ordered Sn1.5Ge0.5SiN4 in Pm, no. 6, (100) biaxial strain, ε_∥ = +1.5%, ε_⊥ = 0; r2SCAN; calculated band gap: 1.57 eV
ordered Al0.5Ga0.5N in R3m, no. 160; HSE06@PBE; calculated band gap: 3.80 eV
layered perovskite Ti3La2K2O10, (110) plane strained biaxially by +1.6%; r2SCAN; calculated band gap: 2.44 eV [experiment: unstrained Ti3La2K2O10 (I4/mmm): band gap 3.6 eV]
CuAu-ordered In0.5Ga0.5P; HSE06+D3(BJ); calculated band gap: 1.61 eV [experiment: In0.5Ga0.5P (phase not stated): band gap 1.83 eV (p-type)]
HfTi2V3N6 in C2/m, -1% uniaxial strain along [001]; LDA; calculated band gap: 0.00 eV
K4PbCS in R3m; HSE06@PBE; calculated band gap: 1.76 eV
ice VIII (H2O) in I41/amd; PBEsol+D3(BJ); calculated band gap: 5.23 eV [experiment: H2O (ice, P63/mmc): optical gap 7.4 eV (ultraviolet absorption edge)]
SnTiS4 in P3m1, no. 156; LDA; calculated band gap: 0.27 eV
SnIn4Ag2 in I4mm, no. 107, (100) plane strained biaxially by +2.4%; PBEsol; calculated band gap: 0.00 eV
GeBi2Te4, two-dimensional crystal, in-plane strain: +3%, biaxial; r2SCAN; calculated band gap: 0.24 eV
ordered In0.6Ga0.2Al0.2P in Imm2, no. 44, shear strain of +5.4% between the [100] and [010] directions; LAK; calculated band gap: 1.93 eV
ordered In0.5Ga0.5S, two-dimensional crystal; HSE06@PBE; calculated band gap: 2.60 eV
VNbO4 in Cmmm, at 4 GPa; AM05; calculated band gap: 0.00 eV
ordered Pb2SnS2Te0.5Se0.5 in Amm2, no. 38; HSEsol; calculated band gap: 1.18 eV
Ga4AlP2As3 in R3m, -0.5% biaxial strain in the (0001) plane; LDA; calculated band gap: 0.94 eV
anatase TiO2 in I41/amd; PBEsol; calculated band gap: 2.10 eV [experiment: band gap 3.4 eV]
ZnGeN2 in R3m; AM05; calculated band gap: 0.00 eV [experiment: ZnGeN2 (Pna21): band gap 3.2 eV (powder, diffuse reflectance at room temperature)]
WHfO5 in I4mm, no. 107, pressure: 8 GPa; LDA; calculated band gap: 1.64 eV
AsGaS2Te in Imm2, no. 44, same cell size and shape as SbGaS2Te; PBEsol (remark: doubtful: the gap is so narrow that the bands may be crossed or inverted); calculated band gap: 0.10 eV
ZnSiN2 (zinc silicon nitride) in R-3m, no. 166, (0001) plane strained biaxially by -1%; HSE06@PBE; calculated band gap: 3.58 eV
alpha-quartz silicon(IV) oxide in P3221, no. 154; PBE; calculated band gap: 5.85 eV [experiment: band gap 9.0 eV (quartz, approximate)]
Sn3SiO8 in R-3; r2SCAN; calculated band gap: 1.60 eV
Hf2ZrNbO8 in P-4m2, -0.5% biaxial strain in the (110) plane; PBEsol; calculated band gap: 0.00 eV
ScAlN2 in P-6m2, +4.5% shear strain between [1-100] and [0001]; GLLB-SC; calculated band gap: 3.63 eV
ordered Ba0.5Ca0.5ZrO3 in P4/mmm, no. 123; HSE06@PBE; calculated band gap: 5.07 eV
SiWO5 in I4mm; HSE03; calculated band gap: 2.78 eV
SnSi3Ge4 in Amm2, +3.6% shear strain between [100] and [001]; GFN1-xTB (tight binding); calculated band gap: 0.00 eV
ordered In1.5Al1.5N2P in P3m1, no. 156, pressure: 9 GPa; LDA; calculated band gap: 0.00 eV
h-boron nitride, under uniaxial strain of -1.6% in the [11-20] direction; HSE06@PBE; calculated band gap: 4.84 eV [experiment: unstrained BN (hexagonal, P63/mmc): band gap 6.4 eV (approximate)]
ordered In0.4Al0.6P0.4As0.6 in Cm, no. 8; HSE06@PBE; calculated band gap: 1.79 eV
Li2ScTiRh4 in R-3m; MS2; calculated band gap: 0.00 eV
ordered RuGe0.5Si0.5 in P21, no. 4; GW (G0W0@PBEsol) (remark: doubtful: the step to a band edge, which was taken from another method's bands, may not hold here); calculated band gap: 0.32 eV [experiment: RuGe0.5Si0.5 (alloy, P213): band gap 0.2 eV (electrical transport)]